Simulation summary

Calculations on χ-WCo₃ ((10-10) biaxial strain, ε = +1.5%) with CHGNet 0.3.0 (machine-learned potential) yield a V/N of 11.7 Å^3/atom. In experiments on unstrained WCo3 (P63/mmc), the volume is 11.69 Å³/atom (diffraction).

With HISS, we obtain for monoclinic VTaO₅ (C2/c) a V/N of 14.6 Å^3/atom. As measured, VTaO5 (Pnma) has a volume of 16.19 Å³/atom (diffraction).

With PET-OMat-S (machine-learned potential), we obtain for orthorhombic Cr₅Pt (Cmmm) a V/N of 12.9 Å^3/atom.

Calculations on orthorhombic ZrGeO₄ (Cmmm) ((001) biaxial strain, ε = -1.5%) with r2SCAN yield a V/N of 10.9 Å^3/atom. Measurements on unstrained ZrGeO4 (I41/a) find a volume of 10.41 Å³/atom (diffraction).

With HSE06, we obtain for trirutile-type NiTa₂O₆ a V/N of 11.3 Å^3/atom. When NiTa2O6 (P42/mnm) is measured, the volume is 11.33 Å³/atom (diffraction).

With optB88-vdW, we obtain for triclinic Hg₃As₂BrCl (P1) a V/N of 30.1 Å^3/atom.

Calculations on CoPd5 (Cmmm) with PET-OMat-S (machine-learned potential) yield a V/N of 14.7 Å^3/atom.

With MACE-MPA-0 (machine-learned potential), we obtain for monoclinic Ge₃Si₆C (Cm) (under uniaxial strain of -3% in the [001] direction) a V/N of 18.6 Å^3/atom.

Calculations on monoclinic BaPbPtO₃ (C2/m) with MACE-MPA-0 (machine-learned potential) yield a V/N of 17.6 Å^3/atom.

With r2SCAN, we obtain for orthorhombic Al₂STe₂ (Imm2) a V/N of 29.6 Å^3/atom.

With HSE12s, we obtain for tetragonal CaLa₂AlO (P4/mmm) a V/N of 24.6 Å^3/atom.

Calculations on rhombohedral CaNiF₆ (R-3) (under uniaxial strain of +1.5% in the [1-100] direction) with LDA yield a V/N of 11.2 Å^3/atom.

Calculations on cubic Ba₂AuP (Fm-3m) with r2SCAN yield a V/N of 30.5 Å^3/atom.

Calculations on tetragonal KAgC₂ (P4/mmm) ((110) biaxial strain, ε = -2.25%) with r2SCAN+D3(BJ)-ATM yield a V/N of 22.5 Å^3/atom.

Calculations on orthorhombic Ta₃Rh₅ (Cmmm) with r2SCAN yield a V/N of 15.2 Å^3/atom.

Calculations on cubic Na₂PtF₆ (Fm-3m) with vdW-DF2 yield a V/N of 14.3 Å^3/atom.

With r2SCAN, we obtain for rhombohedral Hf₂PtNiGe₂ (R3m) a V/N of 17.9 Å^3/atom.

Calculations on tetragonal ZnCN₂ (I-42d) (at a pressure of 4 GPa) with PBEsol yield a V/N of 12.1 Å^3/atom. In experiments on ZnCN2 (I-42d) at ambient pressure, the volume is 13.16 Å³/atom (293 K, diffraction).

Calculations on trigonal InGaAlAs₃ (P3m1) (under uniaxial strain of +1.5% in the [0001] direction) with GFN1-xTB (tight binding) yield a V/N of 24.0 Å^3/atom.

With HSE06, we obtain for trigonal CrFe₂Ir₉ (P-3m1) a V/N of 13.8 Å^3/atom.

Calculations on monoclinic MgHf₂In₃ (P2/m) with optPBE-vdW yield a V/N of 21.9 Å^3/atom.

Calculations on Ba2ScTaO6 (P4/mmm) with WC yield a V/N of 13.8 Å^3/atom.

With SevenNet-l3i5 (machine-learned potential), we obtain for hexagonal Pd2Ge (P-62m) (+3% biaxial strain in the (0001) plane) a V/N of 15.5 Å^3/atom.

With HSE06+D3, we obtain for XeF2 (I4/mmm) (at 6 GPa) a V/N of 17.4 Å^3/atom.